compound	symmetry	case	theory	remark	V/N [Å3/atom]	expt.
BaRhRuSn2 intermetallic	P4/nmm, #129	-	SCAN	-	23.1	-
MnRh2In	P4/mmm	-	PBEsol	-	14.8	-
W2CoNiAl4 intermetallic	P4mm, #99	-	vdW-DF3-opt1	-	13.4	-
orthorhombic perovskite TiBaO3	-	-	PBEsol	-	12.7	volume 12.85 Å³/atom (diffraction)
LaIr2Zn2 intermetallic	I4/mmm, #139	-	r2SCAN	-	19.0	-
Fe4CoNi3 intermetallic	P4mm, #99	+2% biaxial strain parallel to (100)	MEAM (force field)	-	11.8	-
barium gallium germanide Ba3Ga2Ge2	Immm, #71	+1.2% biaxial strain parallel to (001)	MACE-MPA-0 (machine-learned potential)	-	31.8	-
ZrPd2In intermetallic	P4/mmm, #123	-	r2SCAN	-	18.4	-
PoSe3	Im-3m	+0.75% biaxial strain in the (001) plane	MS0	-	25.7	-
HfV3 intermetallic	P4/nmm, #129	-	LDA	-	14.6	-
Mg2Zr2Sc intermetallic	I4/mmm, #139	-	LDA	-	21.3	-
As4Se2S3	C2/c	-3.6% uniaxial strain along [100]	r2SCAN+D3(BJ)	-	24.9	-
MgZrIrCo intermetallic	P4/nmm, #129	-	MACE-MPA-0 (machine-learned potential)	-	16.2	-
lithium strontium silver oxide LiSr2AgO4	P4/mmm, #123	-	LDA	-	13.2	-
Cu4Si	I4/m	-1% uniaxial strain along [110]	r2SCAN+D3(BJ)-ATM	-	11.4	-
Ni3Pd3GeSi5	P4mm, #99	-1.2% uniaxial strain parallel to [110]	SevenNet-l3i5 (machine-learned potential)	doubtful: it relaxed to a cell whose proportions differ from the given one's by over 8%	13.1	-
hafnium zirconium oxide Hf2ZrO	Cc, #9	-	MS-B86bl	-	17.3	-
AuPbBi intermetallic	Fddd, #70	-	MACE-MPA-0 (machine-learned potential)	-	26.9	-
NaBaVF6	P312	-1% biaxial strain in the (0001) plane	SevenNet-l3i5 (machine-learned potential)	-	17.1	-
FeCoPd4 intermetallic	P21/m, #11	-	PBEsol	-	13.6	-
lead tin sulfide Pb3SnS4	Cmmm, #65	at 6 GPa	LDA	-	22.3	-
titanium tantalum chromium boride Ti4TaCrB4	P3m1, #156	-	HISS	doubtful	13.6	-
NiAu8 intermetallic	I4/mmm, #139	-	r2SCAN	-	16.8	-
Al2Ti5C2N	R-3m, #166	-	r2SCAN	-	12.9	-